According to r²SCAN, AgCo2In4Ti4 (P2/m) has a calculated band gap of 0.00 eV.

According to LAK, Ga2Hf3 (P4/mbm) has a calculated band gap of 0.00 eV.

At the r²SCAN level, Cd2Ge3 (C2/m) shows a calculated band gap of 0.00 eV.

At the HSE06 level, CoNiAs (Pnma) shows a calculated band gap of 0.00 eV.

At the evGW0@r2SCAN level, Hf4S7Se3Sn (P3m1) shows a calculated band gap of 1.42 eV.

At the MGGAC level, NpSn3 (P4/mmm) (ε_biax = +0.5% in the (100) plane) shows a calculated band gap of 0.00 eV. Measurements on unstrained NpSn3 (Pm-3m) find a band gap of 0 eV (a metal, no gap).

According to HSE06, K2MgP2Rb2 (R-3m) has a calculated band gap of 1.06 eV.

At the PBEsol level, Fe2Pd5Pt2 (C2/m) (in the ferromagnetic phase) shows a calculated band gap of 0.00 eV.

At the MN15 level, C28H18N2O2 (P21/c) (at 4.5 GPa) shows a calculated band gap of 2.14 eV. Measurements on C28H18N2O2 (P21/c) find an optical gap of 1.7 eV (film, UV-vis absorption edge).

According to HSE06, BaZrO3 (I4/mcm) (+2.25% shear strain between [100] and [001]) has a calculated band gap of 4.76 eV. In the lab, unstrained BaZrO3 (cubic perovskite, Pm-3m) shows a band gap of 5.3 eV.

At the r²SCAN level, Ag2O3 (silver(III) oxide) (Fdd2) (ε_biax = -2% in the (100) plane) shows a calculated band gap of 0.68 eV.

At the LDA level, Pt2Se8SnZr (P1) shows a calculated band gap of 0.43 eV.